Task: estimate the r2SCAN meta-GGA result for wurtzite magnesium telluride (-0.75% biaxial strain in the (0001) plane).
Answer: V/N 33.4 A^3/atom
When unstrained MgTe (P63mc) is measured, the volume is 33.00 Å³/atom (diffraction).